Simulation summary

formula; symmetry; system; theory; remark; result; observed
Mg3CrO6 (magnesium chromium oxide); #146; -; optB88-vdW; -; formation energy per atom -2.56 eV/atom; -
CAl4Cl6O; #160; -; r2SCAN meta-GGA; doubtful; hole conductivity effective mass (directional harmonic mean) 1.379 m₀; -
SrPt2PbGe; P4/nmm; -; HSE06 hybrid DFT; -; electronic density of states near the Fermi level (within about 0.2 eV) 0.387 states/eV per atom; -
RbKTe5 (rubidium potassium telluride); #8; -; N12; doubtful; static relative permittivity 27.2; -
PtZn2Cu4 intermetallic; #160; -; PET-OMat-S (machine-learned potential); -; bulk modulus K 128 GPa; -
TaPd intermetallic; #129; under biaxial strain of +3% in the (001) plane; PET-MAD-S 1.6 (machine-learned potential); -; cell volume per atom 16.7 Å3/atom; -
Sc2GeO5; C2/c; +1% uniaxial strain along [010]; r2SCAN meta-GGA; -; "lattice parameter a 10.88 angstrom; lattice constant b 10.60 angstrom; cell length c 10.62 angstrom; density ρ 3.952 g cm⁻³; ⟨dNN⟩ 1.867 angstrom; minimum distance from Sc to its nearest neighbors 2.043 angstrom"; -
Y4SnSbS2; #10; under biaxial strain of -2.4% in the (010) plane; r2SCAN meta-GGA; -; "maximum distance from S to its first-shell neighbors 2.893 angstrom; strain perpendicular to the (010) plane 1.867 %"; -
Y2ZrC3 (yttrium zirconium carbide); #164; using the Y2ZrN3 cell parameters; r2SCAN meta-GGA; -; electronic density of states near the Fermi level (within about 0.2 eV) 0.551 states/eV per atom; -
AgNCO; #11; -; GLLB-SC; doubtful; hole conductivity effective mass (directional harmonic mean) 1.675 m₀; -
Nb3B4; Immm; +2.4% uniaxial strain along [100]; GGA-PBEsol; -; cell volume per atom 10.4 Å3/atom; unstrained Nb3B4 (Immm): volume 10.97 Å³/atom (diffraction)
GeWS2Se2; C2/m; -; rVV10; -; lowest ω_opt(Γ) (< 0 if imaginary) -86.11 cm^-1; -
La3ScPt4 intermetallic; #123; -; LDA (VWN); doubtful; electronic density of states near the Fermi level (within about 0.2 eV) 0.750 states/eV per atom; -
Pd4Ni3Ga intermetallic; #139; -; r2SCAN meta-GGA; doubtful: it includes the strain energy of another functional's geometry; formation energy per atom -0.18 eV/atom; -
CdSiP2; I-42d; -0.8% uniaxial strain along [110]; HSE06 hybrid DFT; -; calculated band gap 2.05 eV; unstrained CdSiP2 (I-42d): band gap 2.2 eV
ScAlTe3; Cmc21; -; HSE06+D3(BJ); -; calculated band gap 1.38 eV; -
Ag3Co3Al intermetallic; #160; -; SevenNet-l3i5 (machine-learned potential); -; "Voigt–Reuss–Hill shear modulus 30.94 GPa; Hill-averaged Young's modulus 85.39 GPa; C11 188.2 GPa; C12 107.6 GPa; C13 71.64 GPa; C33 192.2 GPa"; -
As4Se2S3; C2/c; -3.6% uniaxial strain along [100]; r2SCAN+D3(BJ); -; CBM effective mass 0.55 m₀; -
Hf4MoGa intermetallic; #124; -; MACE-MPA-0 (machine-learned potential); -; formation energy per atom -0.17 eV/atom; -
InGaAlSb3; P3m1; -; GGA-PBEsol; -; "C44 22.78 GPa; polycrystalline Poisson's ratio ν (Hill average) 0.278; calculated Vickers hardness (empirical relation) 3.817 GPa; polycrystalline longitudinal sound velocity 3.983 km s⁻¹; transverse acoustic velocity vT in polycrystalline form 2.209 km s⁻¹; Debye temperature (elastic) 233.7 K"; -
Al5PAs2Sb2; #119; using the Ga5PAs2Sb2 cell parameters; r2SCAN meta-GGA; -; bulk modulus K 72 GPa; -
H4SnNCl3; #146; -; LAK; -; cell volume per atom 20.1 Å3/atom; -
Mn4Si7; P-4c2; +0.8% uniaxial strain along [001]; GGA-PBEsol; without LO-TO splitting; highest phonon wavenumber at q = 0 (without LO–TO splitting) 539 cm^-1; -
AgAu6In2 intermetallic; #12; -; BLYP; -; electronic density of states near the Fermi level (within about 0.2 eV) 0.307 states/eV per atom; -